1. In2GaAs3 [I-4m2, #119]: PBE heat of formation -0.25 eV/atom
2. Ge4SnC3 [P3m1, #156]: GFN1-xTB (tight binding) cell volume per atom 16.0 Å³/atom
3. Zr2TiSnS8 [C2/m, #12], +0.8% biaxial strain parallel to (100): LDA cell volume per atom 21.3 Å³/atom
4. Sn8S3Se3Te2 [Pm], +1.5% uniaxial strain along [100]: optB88-vdW calculated min. direct gap 0.728 eV
5. cubic lead hafnate, at 4 gigapascals: r²SCAN calculated min. direct gap 2.939 eV; vs observed: PbHfO3 (perovskite, Pbam) at ambient pressure: band gap 3.4 eV (optical measurement)
6. HfWSe4, sheet: PBEsol (remark: doubtful) mean density of states in a window of roughly ±0.2 eV centred on EF 0.516 states/eV per atom
7. RbNa5S6 [Amm2, #38], +1.5% biaxial strain parallel to (010): WC average electron effective mass 0.38 m_0
8. GaBAsSb [R3m]: PET-OMAD-S (machine-learned potential) softest optical mode frequency at q = 0 (negative if unstable) 67.92 cm-1